First-principles data

Calculations on Ni3Cu3Sn2 [Pm] with RPBE yield a N(E) within ~0.2 eV of E$_{F}$ of 0.513 states/eV per atom.
Calculations on monoclinic Rb$_{2}$GeSe$_{3}$ [C2/m] ((001) biaxial strain, ε = +3%) with DFT (PBEsol) (remark: doubtful) yield a harmonic mean of the directional hole effective masses of 1.817 m0.
With DFT (PBEsol), we obtain for rhombohedral YSc$_{2}$In$_{2}$N$_{5}$ [R$\bar{3}$m] (+1% biaxial strain parallel to (11$\bar{2}$0), zero out-of-plane strain) a harmonic mean of the directional hole effective masses of 0.418 m0, a strain energy of 3.153 meV/atom and an average in-plane stress (tensile positive) of 4.353 GPa.
With DFT (PBE), we obtain for trigonal Al$_{2}$GaNP$_{2}$ [P3m1] (pressure: 1.5 GPa) a volume per atom of 17.4 A^3/atom.
Calculations on orthorhombic SrHgPBr [Pmm2] (uniaxial [010] strain of +2%) with PBE+D3(BJ) yield a lowest zone-centre optic mode frequency (negative when imaginary) of 38.76 cm⁻¹.
Calculations on monoclinic Pb$_{3}$ZrHf$_{2}$O$_{9}$ [Pm] with DFT (LDA) yield a computed E$_{g}$ of 2.51 eV.
Calculations on Zn2SSe [R3m] with Stillinger-Weber (force field) yield a volume per atom of 21.4 A^3/atom.
Calculations on MnFeP2 [Pmc21] with DFT (PBEsol) yield a N(E) within ~0.4 eV of E$_{F}$ of 0.695 states/eV per atom, a spin polarisation of the electronic states near the Fermi level of -29.35 %, a largest single-site spin moment (m$_{max}$) of 0.608 μB and an E − E(Pmn21 ordering) of 1.491 meV/atom.
Calculations on cubic ordered Zn$_{0.75}$Hg$_{0.25}$Te [P$\bar{4}$3m] (P$\bar{4}$2m site ordering) with DFT (PBEsol) yield a length of lattice vector a of 6.180 Å, a mass density of 6.383 g cm⁻³ and a mean nearest-neighbour (NN) spacing of 2.659 Å.
With MACE-MPA-0 (machine-learned potential), we obtain for tetragonal Sr$_{2}$TiPbO$_{6}$ [P4/mmm] a lowest zone-centre optic mode frequency (negative when imaginary) of -280.1 cm⁻¹.
Calculations on In2O3 [P3121] (-0.5% biaxial strain in the (11-20) plane) with RPBE yield a m$_{e}$* of 0.13 m0. Experimentally, unstrained In2O3 (Ia-3) has an electron mass of 0.3 m_e (density-of-states).
Calculations on orthorhombic PbHfS$_{3}$ [Pnma] (uniaxial [010] strain of -0.5%) with DFT (PBE) yield a volume per atom of 25.0 A^3/atom. In experiments on unstrained PbHfS3 (Pnma), the volume is 23.40 Å³/atom (diffraction).
With CHGNet 0.3.0 (machine-learned potential), we obtain for hexagonal Ta$_{4}$MnS$_{8}$ [P6$_{3}$/mmc] a volume per atom of 19.0 A^3/atom.
With MACE-MPA-0 (machine-learned potential), we obtain for cubic ordered Si$_{0.625}$Ge$_{0.375}$ [P$\bar{4}$3m] ((111) biaxial strain, ε = +2.4%) a volume per atom of 22.2 A^3/atom.
With HSE06@PBE, we obtain for orthorhombic ZnGePAs [I2$_{1}$2$_{1}$2$_{1}$] (uniaxial [010] strain of +1%) a computed lowest direct band-gap energy E$_{dir}$ of 1.249 eV.
With GLLB-SC, we obtain for cubic Cs$_{2}$KYCl$_{6}$ [Fm$\bar{3}$m] (remark: doubtful) a harmonic mean of the directional hole effective masses of 2.819 m0.
Calculations on tetragonal ordered Hf$_{0.5}$Zr$_{0.5}$O$_{2}$ [I4$_{1}$/a] with vdW-DF-cx (remark: doubtful: it includes the strain energy of another functional's geometry) yield a ΔE (vs. R$\bar{3}$m phase) of -20.98 meV/atom.
Calculations on Sb2Se3 [Pnma] (-1% uniaxial strain along [001]) with CHGNet 0.3.0+D3(BJ) (machine-learned potential) yield a volume per atom of 24.5 A^3/atom. In the lab, unstrained Sb2Se3 (Pnma) shows a volume of 26.92 Å³/atom (diffraction).
With EAM (force field), we obtain for orthorhombic Fe$_{2}$Co$_{2}$PtNi [Amm2] a lowest zone-centre optic mode frequency (negative when imaginary) of 68.77 cm⁻¹.
Calculations on orthorhombic Zn$_{5}$SSe$_{3}$Te [Imm2] ((001) biaxial strain, ε = -1.6%) with Stillinger-Weber (force field) yield a volume per atom of 23.1 A^3/atom.
With MACE-MPA-0 (machine-learned potential), we obtain for rhombohedral CaFe$_{2}$TiO$_{6}$ [R3] a lowest zone-centre optic mode frequency (negative when imaginary) of 142.9 cm⁻¹.
With DFT (PBEsol), we obtain for 15R-ZnS a length of lattice vector a of 3.785 Å, a c-axis lattice parameter of 46.45 Å, a mass density of 4.210 g cm⁻³ and a mean nearest-neighbour (NN) spacing of 2.319 Å. In the lab, it shows a = 3.822, c = 46.79 Å (15R, hexagonal axes). In the lab, ZnS (phase not stated) shows a density of 4.1 g/cm³ (Ag-activated, small amount).
Calculations on tetragonal GeAs$_{2}$S$_{2}$Te$_{2}$ [I$\bar{4}$m2] with DFT (PBEsol) yield a volume per atom of 23.9 A^3/atom.
With DFT (PBE), we obtain for orthorhombic Ti$_{2}$MoWSi$_{8}$ [C222] a volume per atom of 13.9 A^3/atom.